Computed values

At the r²SCAN level, Mg2Cu2Zn (C2/c) shows a Bader partial charge averaged over Mg sites of 1.55 e, a Bader partial charge averaged over Cu sites of -1.20 e and a Bader partial charge averaged over Zn sites of -0.70 e.
At the r2SCAN+U level, CaFe2O(BO3)2 (R32) shows an E_form of -2.40 eV/atom.
At the r2SCAN+rVV10 level, I₂La₂S (R-3m) shows a colour parameter L* of 53, a redness (a*) of 4, a b* (CIELAB color) of 17 and a CIE 1976 a,b chroma of 17.
At the r²SCAN level, the Mössbauer hyperfine parameters of 99Ru in CoRuSi₂Zr (I-4m2) shows a δ(Ru) relative to metallic Ru of -0.17 mm/s, a signed quadrupole coupling constant (QCC) of Ru of 0.22 mm/s, a Ru-site Vzz of 2.81 ×10²¹ V/m² and an EFG asymmetry parameter η at the Ru site of 0.00.
According to r2SCAN+U, MnAl2O4 spinel (Fd-3m) has a stiffness coefficient c11 of 273 GPa, a stiffness coefficient c12 of 162 GPa and a stiffness coefficient c44 of 112 GPa. Measurements on MnAl2O4 (Fd-3m) find a C11 of 271.3 GPa (single crystal, Brillouin scattering), a C12 of 164.8 GPa (single crystal, Brillouin scattering) and a C44 of 124.9 GPa (single crystal, Brillouin scattering).
At the r²SCAN level, Au₃Zr₄ (I4/mmm) shows a bare plasma frequency ωpl of 3.71 eV, an rms band velocity at the Fermi level of 5.02 ×10⁵ m/s, an interconnect figure of merit ρλ of 18.3 ×10⁻¹⁶ Ω m², a minimum plasma frequency of 3.00 eV, a max. plasma freq. of 4.01 eV and a product of resistivity and electron mean free path along the most favourable axis of 15.4 ×10⁻¹⁶ Ω m².
According to r²SCAN, PSb₃Ti₅ (P6₃/mcm) has an absorptive part of the interband relative permittivity at 0.5 eV of 73, an absorptive part of the interband relative permittivity at 0.75 eV of 56, an absorptive part of the interband relative permittivity at 1 eV of 41, an absorptive part of the interband relative permittivity at 1.25 eV of 30, an absorptive part of the interband relative permittivity at 1.5 eV of 24 and an absorptive part of the interband relative permittivity at 2 eV of 17.
According to r²SCAN, Co₅CrGa₄ (P4/mmm) has a bare plasma frequency ωpl of 3.29 eV, an rms band velocity at the Fermi level of 3.51 ×10⁵ m/s, an interconnect figure of merit ρλ of 18.8 ×10⁻¹⁶ Ω m², a minimum plasma frequency of 2.47 eV, a max. plasma freq. of 3.63 eV and a product of resistivity and electron mean free path along the most favourable axis of 15.8 ×10⁻¹⁶ Ω m².
According to r²SCAN, CaGa₆Rh (P4/mmm) (remark: metallic, and in good metals electrons carry most of the heat) has a ratio of bulk modulus to shear modulus of 2.61, a vl of 4.40 km s⁻¹, a shear sound velocity of 2.21 km s⁻¹, a Debye-averaged speed of sound of 2.48 km s⁻¹, a Debye temperature TD of 279 K and a κL,min of 0.70 W/m·K.
According to r²SCAN, AgGaGeS₄ (P1) has an E(VB) − E(VB−1) of 0.17 eV.
According to r²SCAN, LuO₄Pa (P4/mmm) has an E(VB) − E(VB−1) of 1.01 eV.
At the r²SCAN level, Sc8C2O (C2/m) shows a worst-axis ρ0λ of 225 ×10⁻¹⁶ Ω m².
According to r²SCAN, HfMoN₂ (Pnma) has a volume-specific absorption cross-section σ_abs/V of a small sphere in H₂O (400–700 nm) of 8.8 μm²/μm³ and a volume-specific absorption cross-section σ_abs/V of a small sphere in H₂O (700–1350 nm) of 5.8 μm²/μm³.
At the r2SCAN+U+rVV10 level, F₅W (C2/c) shows a stiffness coefficient c11 of 29.6 GPa, a stiffness coefficient c12 of 13.8 GPa, a stiffness coefficient c13 of 22.3 GPa, a stiffness coefficient c22 of 36.1 GPa, a stiffness coefficient c23 of 7.2 GPa and a stiffness coefficient c33 of 90.8 GPa.
At the r²SCAN level, NiPt₆Ru (C2/m) shows a worst-axis ρ0λ of 9.83 ×10⁻¹⁶ Ω m² and a current spin polarization of 14 %.
According to r²SCAN, Cr₂O₈RbSc (P-3m1) has a mean Bader atomic volume of rubidium of 25.9 Å3, a mean Bader atomic volume of scandium of 8.4 Å3, a mean Bader atomic volume of chromium of 7.4 Å3 and a mean Bader atomic volume of oxygen of 18.0 Å3.
At the r²SCAN level, AsCrLiO (Pmma) shows a mean Bader atomic volume of lithium of 3.4 Å3, a mean Bader atomic volume of chromium of 9.4 Å3, a mean Bader atomic volume of arsenic of 29.1 Å3 and a mean Bader atomic volume of oxygen of 14.7 Å3.
At the r²SCAN level, CoPt7 (Fm-3m) shows a bare plasma frequency ωpl of 6.81 eV, an rms band velocity at the Fermi level of 5.35 ×10⁵ m/s, an interconnect figure of merit ρλ of 6.54 ×10⁻¹⁶ Ω m² and a current spin polarization of 0.0 %.
According to r²SCAN, GaMg₂Pd₈ (C2/m) has a DOS at EF of 0.30 per eV per atom.
According to r2SCAN+rVV10, CaLa2N (R-3m) has a calculated Eg of 0.00 eV.
At the r²SCAN level, AlAs₄Ga₂Zn (I-42m) shows a mean atomic volume of 22.6 Å³ per atom.
According to r2SCAN+rVV10, C₉H₁₁Cl₂NO₂ (C2/m) has a stiffness coefficient c11 of 46.7 GPa, a stiffness coefficient c12 of -0.4 GPa, a stiffness coefficient c13 of 6.3 GPa, a stiffness coefficient c22 of 23.6 GPa, a stiffness coefficient c23 of 10.5 GPa and a stiffness coefficient c33 of 15.2 GPa.
According to r²SCAN, CsCl-type CdSm has a real part of the dielectric constant at a wavelength of 633 nm of -0.84 and an imaginary permittivity ε″ at 633 nm of 17.
According to r2SCAN shifted to the HSE06 gap, RhTeY (F-43m) has a direct absorption coefficient at 589 nm of 22 per μm and a maximum theoretical PV efficiency for a 0.5-micrometer-thick absorber (direct absorption only) of 27.6 %.
At the r²SCAN level, B₆TiW₄ (Cmmm) shows a partial DOS of Ti 3d states at EF per eV and Ti atom of 0.63, a partial DOS of W 5d states at EF per eV and W atom of 0.59 and a partial DOS of B 2p states at EF per eV and B atom of 0.084.
At the r²SCAN level, Au₃Ca₃Ge (C2/m) shows a Bader partial charge averaged over Ca sites of 1.41 e, a Bader partial charge averaged over Au sites of -1.29 e and a Bader partial charge averaged over Ge sites of -0.37 e.
At the r²SCAN level, Au₂Ca₃Sn (P4/mmm) shows a worst-axis ρ0λ of 27.6 ×10⁻¹⁶ Ω m².
According to r²SCAN, Ag₃Ba₂Mg (Fmmm) has a bare Drude plasma energy of 3.99 eV, an unscreened plasma energy (minimum over polarisation directions) of 3.15 eV, a ħω of the lowest plasmon of 7.46 eV, a localized surface plasmon resonance quality factor −ε1/ε2 at 633 nm of 0.92, a solar absorptivity of the opaque material of 35 % and a visible transmittance T_vis at a film thickness of 10 nm of 44 %.
At the r²SCAN level, FeSe₃U (Cmcm) shows a Bader partial charge averaged over Fe sites of 1.00 e, a Bader partial charge averaged over U sites of 1.96 e and a Bader partial charge averaged over Se sites of -0.99 e.
At the r²SCAN level, Nb3Mn3N (I41md) shows a saturation magnetic polarisation Js of 0.33 T and a DOS spin polarization at EF of 28 %.
According to r2SCAN+rVV10, vacancy-ordered double perovskite Cs₂I₆Pt has a modulus of elasticity in shear of 7.9 GPa, a tensile modulus of 20.2 GPa, a Poisson's coefficient ν of 0.27, a D_calc of 5.58 g/cm^3, a bulk modulus of 14.5 GPa and an AU of 0.72.
At the r²SCAN level, AgCaSb (Pnma) shows a modulus of elasticity in shear of 28.1 GPa, a tensile modulus of 72.2 GPa, a Poisson's coefficient ν of 0.29, a D_calc of 5.98 g/cm^3, a bulk modulus of 55.9 GPa and an AU of 0.35.